DFT results

As1 C2 Mn4 Ni1 (space group P-6m2, No. 187), +0.8% biaxial strain in the (11-20) plane
functional: r2SCAN meta-GGA
remark: doubtful
elastic strain energy: 0.933 meV/atom
average in-plane stress (σxx + σyy)/2 (tensile > 0): 1.299 GPa

Si1 V2 (space group I4/mmm, No. 139)
functional: vdW-DF-C09
cell volume per atom: 13 A^3/atom

Co1 Ge2 Ir3 (space group P-6m2, No. 187), at 6 GPa
functional: PET-OMAD-S (machine-learned potential)
cell volume per atom: 13 A^3/atom

2H-tantalum disulphide
functional: r²SCAN+D3(BJ)
density ρ: 6.937 g cm⁻³
average nearest-neighbour interatomic distance: 2.466 Å
lattice parameter a: 3.320 Å
c lattice constant: 12.29 Å
shortest interatomic distance involving Ta: 2.466 Å
measured: density 6.86 g/cm³ (hexagonal), a = 3.31, c = 12.1 Å (hexagonal, two-layer)

Cd1 Cl6 Sn1 (space group P312, No. 149)
functional: N12-SX
calculated minimum vertical band gap: 2.920 eV

NaUO4 (space group R-3m)
functional: r2SCAN meta-GGA
cell volume per atom: 13 A^3/atom
measured: volume 13.28 Å³/atom (diffraction)

Br1 Cl2 Cs3 (space group P-6m2, No. 187), +0.8% uniaxial strain along [0001]
functional: DFT (PBEsol)
remark: without LO-TO splitting
highest Γ-point phonon frequency: 144 cm⁻¹

Sc2SSe2 (space group R3m)
functional: SevenNet-l3i5+D3(BJ) (machine-learned potential)
enthalpy of formation: -1.8 eV/atom

Pb4 Se3 Sn1 Te2 (space group I4mm, No. 107)
functional: r2SCAN meta-GGA
hole eff. mass (directional harmonic avg.): 0.192 mₑ

C10H8I2N2Pt (space group C2/c, No. 15), at 6 GPa
functional: r²SCAN+D3(BJ)
lowest zone-centre optic mode frequency (negative when imaginary): 23.25 cm⁻¹

wurtzite cuprous hydride, +1.2% biaxial strain in the (0001) plane
functional: TPSS
hole eff. mass (directional harmonic avg.): 0.496 mₑ

CrFe2ZnN (space group P4/mmm)
functional: PBEsol+SOC
calculated VBM–CBM gap: 0.0 eV

Ga1 S4 V2 (space group I41/amd, No. 141)
functional: DFT (PBEsol)
lowest zone-centre optic mode frequency (negative when imaginary): -142.1 cm⁻¹

monoclinic benzene (C6H6)
functional: HSE06+BSE
electron–hole binding energy of the lowest direct excitonic state: 2.206 eV
BSE refractive index at 589 nm: 1.884

Mo2 Si1 Ta1 W2 (space group I4/mmm, No. 139)
functional: r²SCAN+D3(BJ)-ATM
enthalpy of formation: 0.0 eV/atom

Ac1 Cs1 S2 (space group P63/mmc, No. 194)
functional: SevenNet-l3i5 (machine-learned potential)
shear modulus (VRH average): 16.54 GPa
polycrystalline Young's modulus (Hill): 41.82 GPa
C11: 53.71 GPa
C12: 17.73 GPa
C13: 17.40 GPa
C33: 53.75 GPa